First-principles data

Within r²SCAN, rhombohedral PtAgCu2 (R-3m, rhombohedral) is found to have an a-axis lattice constant of 2.736 Å, a lattice parameter c of 51.96 Å, a density of 12.72 g/cm^3, a mean nearest-neighbour (NN) spacing of 2.669 Å and a separation of the closest pair of atoms of 2.640 Å.
La2AgIr3Ge4 (C222) was studied in r²SCAN, where its a-axis lattice constant equals 6.191 Å, its b-axis lattice constant equals 6.199 Å and its lattice parameter c equals 10.06 Å.
Ni2In3 (P-3m1) was studied in PBEsol, where its a-axis lattice constant equals 4.353 Å and its lattice parameter c equals 5.278 Å. As measured, it has a = 4.387, c = 5.295 Å (diffraction).
tetragonal Si2C (I-4m2, tetragonal) was studied in r²SCAN, where its a-axis lattice constant equals 3.300 Å and its lattice parameter c equals 14.37 Å.
A titanium dopant on an yttrium site in tetragonal YCu2BiO2Se2 (P4mm, tetragonal) (1/4 substitution) was studied in r²SCAN, where its a-axis lattice constant equals 3.861 Å, its lattice parameter c equals 8.892 Å, its mean distance between the dopant and its 4 nearest neighbours equals 1.999 Å and its relative change in volume per atom equals -1.359 %.
Within r2SCAN+D3(BJ), a magnesium dopant on a zirconium site in monoclinic ZrS3 (P21/m, monoclinic) (1/8 substitution) is found to have an a-axis lattice constant of 5.141 Å, a b-axis lattice constant of 3.650 Å, a lattice parameter c of 9.030 Å, a mean distance between the dopant and its 8 nearest neighbours of 2.760 Å and a relative change in volume per atom of 0.780 %.
Within r²SCAN, monoclinic Hf2Ti2GeSi7 (C2, monoclinic) is found to have an a-axis lattice constant of 8.728 Å, a b-axis lattice constant of 8.498 Å and a lattice parameter c of 4.940 Å.
A chlorine dopant on a sulfur site in tetragonal CdHg2ZnS4 (I-42m, tetragonal) (1/16 substitution) was studied in r²SCAN, where its a-axis lattice constant equals 5.822 Å, its lattice parameter c equals 11.60 Å, its mean distance between the dopant and its 4 nearest neighbours equals 2.796 Å and its relative change in volume per atom equals 2.113 %.
Within r²SCAN, a cadmium dopant on a gold site in hexagonal NbAu2 (P6/mmm, hexagonal) (1/18 substitution) is found to have an a-axis lattice constant of 4.669 Å, a lattice parameter c of 2.750 Å, a mean distance between the dopant and its 11 nearest neighbours of 2.908 Å and a relative change in volume per atom of 0.554 %.
A zinc dopant on a gallium site in monoclinic InGaTe3 (P21/c, monoclinic) (1/8 substitution) was studied in r²SCAN, where its a-axis lattice constant equals 7.481 Å, its b-axis lattice constant equals 8.234 Å, its lattice parameter c equals 13.45 Å, its mean distance between the dopant and its 4 nearest neighbours equals 2.668 Å and its relative change in volume per atom equals -0.083 %.
Within r²SCAN, Ti2Pd5 (C2/c) is found to have an a-axis lattice constant of 12.58 Å, a b-axis lattice constant of 4.690 Å, a lattice parameter c of 7.207 Å, a density of 9.847 g/cm^3, a mean nearest-neighbour (NN) spacing of 2.622 Å and a conventional-cell β of 95.32 °.
Within r²SCAN, a rhenium dopant on a tin site in stannite-type Cu2HgSnSe4 (1/4 substitution) is found to have an a-axis lattice constant of 5.860 Å, a lattice parameter c of 11.31 Å, a mean distance between the dopant and its 4 nearest neighbours of 2.374 Å and a relative change in volume per atom of -1.666 %.
Within r²SCAN, an aluminum dopant on an indium site (next to 3 As and 1 P) in monoclinic In2Ga3PAs4 (Cm, monoclinic) (1/6 substitution) is found to have an a-axis lattice constant of 13.54 Å, a b-axis lattice constant of 4.069 Å, a lattice parameter c of 9.993 Å, a mean distance between the dopant and its 4 nearest neighbours of 2.445 Å and a relative change in volume per atom of -1.469 %.
A bismuth dopant on a tin site in rhombohedral Ca4Sn3GeN8 (R-3m, rhombohedral) (1/6 substitution) was studied in r²SCAN, where its a-axis lattice constant equals 6.586 Å, its lattice parameter c equals 16.50 Å, its mean distance between the dopant and its 6 nearest neighbours equals 2.353 Å and its relative change in volume per atom equals 2.230 %.
An antimony dopant on a tin site in hexagonal Y5Sn3 (P63/mcm, hexagonal) (1/12 substitution) was studied in r²SCAN, where its a-axis lattice constant equals 8.959 Å, its lattice parameter c equals 6.572 Å, its mean distance between the dopant and its 11 nearest neighbours equals 3.373 Å and its relative change in volume per atom equals -0.281 %.
Within r²SCAN, tetragonal Pt6PdSn (P4/mmm, tetragonal) is found to have an a-axis lattice constant of 3.989 Å and a lattice parameter c of 7.896 Å.
Pb substituting for Ta in TaW (P4/nmm) (1 in 16) was studied in r²SCAN, where its a-axis lattice constant equals 3.214 Å, its lattice parameter c equals 6.586 Å, its mean distance between the dopant and its 14 nearest neighbours equals 3.038 Å and its relative change in volume per atom equals 1.068 %.
rhombohedral BaCaBiBr (R-3m, rhombohedral) was studied in HSE06, where its a-axis lattice constant equals 5.305 Å, its lattice parameter c equals 39.30 Å, its density equals 4.851 g/cm^3, its mean nearest-neighbour (NN) spacing equals 3.241 Å and its separation of the closest pair of atoms equals 3.207 Å.
Within PBEsol, monoclinic ZnHgSSe (Cm, monoclinic) (with -3% equibiaxial strain parallel to (10-10) in the ordered crystal's frame) is found to have an a-axis lattice constant of 7.269 Å, a b-axis lattice constant of 3.939 Å and a lattice parameter c of 6.485 Å.
tetragonal MgCu2SnTe4 (I-42m, tetragonal) was studied in r²SCAN, where its a-axis lattice constant equals 6.234 Å and its lattice parameter c equals 12.35 Å.
hexagonal Hf3Zr3CoIn2 (P-62m, hexagonal) was studied in r²SCAN, where its a-axis lattice constant equals 8.076 Å, its lattice parameter c equals 3.355 Å, its density equals 9.621 g/cm^3, its mean nearest-neighbour (NN) spacing equals 2.821 Å and its average distance between In and its 11 nearest neighbours equals 3.107 Å.
Within HSE06, orthorhombic Ga7AlP6As2 (Cmm2, orthorhombic) is found to have an a-axis lattice constant of 7.806 Å, a b-axis lattice constant of 7.806 Å and a lattice parameter c of 11.04 Å.
hexagonal CaNi3Si2 (P6/mmm, hexagonal) was studied in r²SCAN, where its a-axis lattice constant equals 5.169 Å and its lattice parameter c equals 3.575 Å.
Na substituting for Ti in D019 Ti3In (P63/mmc) (5.56% Na) was studied in r²SCAN, where its a-axis lattice constant equals 5.928 Å, its lattice parameter c equals 4.795 Å, its mean distance between the dopant and its 12 nearest neighbours equals 3.003 Å and its relative change in volume per atom equals 1.477 %.